With DFT-LDA, we obtain for Si-doped polar orthorhombic Hf$_{0.5}$Zr$_{0.5}$O$_2$ (Pca2₁) with Si on 6.25% of cation sites (stress-free, one quasi-random Hf15Zr15Si2O64 cell) (remark: not checked against measurements) a cell parameter a of 5.227 angstrom, a b-axis lattice parameter of 4.979 angstrom and a cell length c of 4.993 angstrom.
When SrNi2P4 (Fddd) is measured, a = 5.193, b = 9.56, c = 18.958 Å (90 K, on the paper's own axes). Calculations on orthorhombic SrNi$_2$P$_4$ (Fddd, #70) (axes a < b < c) with r2SCAN meta-GGA yield a unit-cell edge length a of 5.190 angstrom, a unit-cell parameter b of 9.530 angstrom and a cell length c of 18.883 angstrom.
With DFT-LDA, we obtain for perovskite SrTiO$_3$ with 1 Y_Ti and 1 Ta_Ti substitutions in 4 formula units (lowest arrangement found, stress-free, space group P1, pseudocubic axes a ≤ b ≤ c) (remark: not checked against measurements) a lattice parameter along the a axis of 3.967 angstrom, a unit cell parameter b of 3.969 angstrom, a unit-cell dimension c of 3.984 angstrom, a V per formula unit of 62.73 Å³, an average M–X–M angle between connected octahedra of 159.7 deg and a greatest deviation of any interaxial angle from 90° of 0.3 deg.
Calculations on zinc-blende-type Al$_{0.67}$Sc$_{0.33}$N alloyed with Gd at a cation fraction of 2.08% (stress-free, one quasi-random Al31Sc16GdN48 cell) with DFT-LDA (remark: not checked against measurements) yield a cell parameter a of 4.514 angstrom.
With DFT (PBEsol), we obtain for polar orthorhombic (Pca21) HfO$_2$ with 6.25% Ce on the cation sites, the dopants filling adjacent cation planes in turn, normal to the b axis (stress-free, Hf30Ce2O64 cell) a cell parameter a of 5.248 angstrom, a b-axis lattice parameter of 5.046 angstrom and a cell length c of 5.068 angstrom.
With r2SCAN+rVV10, we obtain for polar orthorhombic (Pca21) Hf0.5Zr0.5O2 with La on 12.5% of the cation sites, Si on 6.25% of the cation sites and compensating vacancies on 3.12% of the O sites (stress-free, one quasi-random Hf13Zr13La4Si2O62 cell) (remark: not checked against measurements) a cell parameter a of 5.347 angstrom, a b-axis lattice parameter of 5.110 angstrom and a cell length c of 5.128 angstrom.
Measurements on SnNb3S6 (P6322) find a = 5.778, c = 14.394 Å (single crystal, single-crystal X-ray diffraction). Calculations on SnNb3S6 (P6322) with r2SCAN meta-GGA yield a unit-cell edge length a of 5.828 angstrom and a cell length c of 14.476 angstrom.
Calculations on halite-type Al$_{0.83}$Sc$_{0.17}$N with lutetium replacing 8.33% of the host cations (stress-free, one quasi-random Al36Sc8Lu4N48 cell) with r2SCAN meta-GGA (remark: not checked against measurements) yield a cell parameter a of 4.205 angstrom.
Calculations on Zn-Hf co-doped h-BN-like GaN (25% Zn, 25% Hf of cation sites), constrained to be planar (stress-free, one quasi-random Ga24Zn12Hf12N48 cell) with DFT-LDA (remark: not checked against measurements) yield a cell parameter a of 3.414 angstrom and a cell length c of 4.600 angstrom.
With r2SCAN+rVV10, we obtain for polar orthorhombic (Pca21) ZrO2 with Ti on 6.25% of the cation sites ((111) film at +2% biaxial strain, one quasi-random Zr30Ti2O64 cell) (remark: not checked against measurements) a cell parameter a of 5.328 angstrom, a b-axis lattice parameter of 5.076 angstrom and a cell length c of 5.095 angstrom.
Calculations on oxygen-deficient Al-doped rutile TiO$_2$ (2 Ti-site Al and 1 O vacancy in 8 f.u.) (lowest arrangement found, (100) film at 0% biaxial strain, space group Cm, the ideal rutile cell's axes) with DFT-LDA (remark: not checked against measurements) yield a lattice parameter along the a axis of 4.504 angstrom, a unit cell parameter b of 4.504 angstrom, a unit-cell dimension c of 2.927 angstrom, a V per formula unit of 29.68 Å³ and a greatest deviation of any interaxial angle from 90° of 1.7 deg.
Calculations on B-doped wurtzite AlN with B on 16.7% of cation sites, filling adjacent (0001) planes one after another (stress-free, Al40B8N48 cell) with r2SCAN+rVV10 (remark: not checked against measurements) yield a cell parameter a of 3.077 angstrom and a cell length c of 4.820 angstrom.